compound  symmetry  case  measured  theory  remark  result
C1 O4 Si1  I-4  -  -  PBE  -  frequency of the lowest Γ-point optical mode (negative values denote imaginary frequencies) 220.5 cm^-1
Hf1 O6 Pb1 Sr1 Zr1  F-43m  -  -  PBE  -  formation energy -3.0 eV atom⁻¹
As1 Mo1 P3 W1  Cm  -  -  PET-MAD-S 1.6 (machine-learned potential)  -  GH 111.1 GPa; Young's modulus E in the Hill approximation 269.2 GPa; Poisson's ratio νH in the Hill approximation 0.211; longitudinal sound speed in the polycrystalline material 6.139 km/s; polycrystalline transverse sound velocity 3.714 km/s; Debye characteristic temperature from elastic data 491.5 K
GeAlAsSe  P4/mmm  -  -  PET-OMat-S (machine-learned potential)  -  K0 71 GPa
TlAlPAs  P3m1  on the lattice of InAlPAs  -  PET-MAD-S 1.6+D3(BJ) (machine-learned potential)  -  K0 75 GPa
yttrium scandate  P2/m  +1% biaxial strain in the (001) plane, other dimensions held  -  PBE  -  electron effective mass m* 1.38 m₀
Sr4MnVO8  Cmmm  -  -  PBE+U  -  formation energy -2.9 eV atom⁻¹
chromium(III) telluride  R-3  -  Cr2Te3 (trigonal, Cr-deficient NiAs-type, P-31c): ordered moment 2.6 μB (for Cr, neutron diffraction)  HSE06  -  max. atomic spin moment ms 3.152 μB
Nb1 O5 V1  Cm  -  -  PBEsol  -  electron effective mass m* 1.21 m₀
Al1 Ga1 In2 S6  R3  -  -  r2SCAN  -  harmonic average of the effective mass of holes over crystal directions 0.689 m₀
wurtzite gallium antimonide  P63mc  -  GaSb (F-43m): microindentation hardness 4.48 GPa, longitudinal speed of sound 4.26 km/s (298 K), transverse speed of sound 2.52 km/s, Debye temperature 265 K; GaSb (zincblende, F-43m): Poisson's ratio 0.31  MACE-MPA-0 (machine-learned potential)  -  stiffness matrix element C44 23.15 GPa; Poisson's ratio νH in the Hill approximation 0.273; HV (empirical estimate) 4.003 GPa; longitudinal sound speed in the polycrystalline material 3.985 km/s; polycrystalline transverse sound velocity 2.226 km/s; Debye characteristic temperature from elastic data 238.2 K
Ge1 N4 Si2  Pm  +1.2% biaxial strain in the (001) plane  -  PET-OMat-S (machine-learned potential)  -  volume per atom 11 Å3/atom
strontium titanium oxide  Amm2  -  SrTiO3 (Pm-3m): band gap 3.2 eV (bulk)  PBE+U  doubtful  calculated energy gap 2.2 eV
dicobalt boride  I4/mcm  -  saturation moment per atom 0.507 μB (printed per 3d atom)  PBEsol  -  magnetization M 0.6 Bohr magnetons per atom
Cr1 V1  Pm-3m  -  -  LDA  -  calculated energy gap 0.0 eV
K2 Li8 Nb1 O10 Ta1  P1  -0.8% biaxial strain in the (010) plane  -  optB86b-vdW  -  calculated Eg (direct) 4.221 eV
F6 Fe1 K3  Fm-3m  -  -  AM05  -  magnetization M 0.5 Bohr magnetons per atom
Pb2HfZrO6  P4/mmm  -  -  MACE-MPA-0 (machine-learned potential)  -  K0 166 GPa
NiAs-type titanium arsenide  -  started as NiAs type  -  LDA  -  Debye characteristic temperature from elastic data 447.7 K
In4TeSeS2  -  sheet  -  BLYP  -  calculated Eg (direct) 1.064 eV
Al1 Cs2 F6 Na1  Fm-3m  -  Al1 Cs2 F6 Na1 (R-3m): volume 16.46 Å³/atom (diffraction)  LDA  -  volume per atom 15 Å3/atom
In1 P1 S4  I-4  +2% uniaxial strain along [100]  -  PBE  without LO-TO splitting  highest phonon wavenumber at q = 0 (without LO–TO splitting) 526 cm^-1
Hf1 O6 Si1 Zr1  P3m1  on the lattice of HfZrTiO6  -  PBE  -  mean NN distance 2.031 angstrom; average distance from the Si site to its 8 nearest neighbors 2.048 angstrom
gupeiite (triiron silicide)  -  -  ordered moment 2.4 μB (for Fe)  PBE  -  mean density of states in a window of roughly ±0.2 eV centred on EF 0.754 states/eV per atom; mean Fermi velocity ⟨vF⟩ 2.595 10⁵ m/s; spin polarization around the Fermi energy -12.31 %; max. atomic spin moment ms 2.511 μB